Calculated properties

Compound	Space group	Functional	Remark	E_f [eV atom⁻¹]	lab value
ZnHgSTe	R3m, No. 160	PBEsol	-	-0.33	-
MoNa2O4	Fd-3m, No. 227	r2SCAN	doubtful: it includes the strain energy of another functional's geometry	-2.25	formation enthalpy -1465 kJ/mol (298 K)
B20 GaPt	-	LDA	-	-0.66	formation enthalpy -115 kJ/mol (give or take 0.024, by direct synthesis calorimetry)
Al3PAs2	I-4m2, No. 119	PBEsol+D3	-	-0.48	-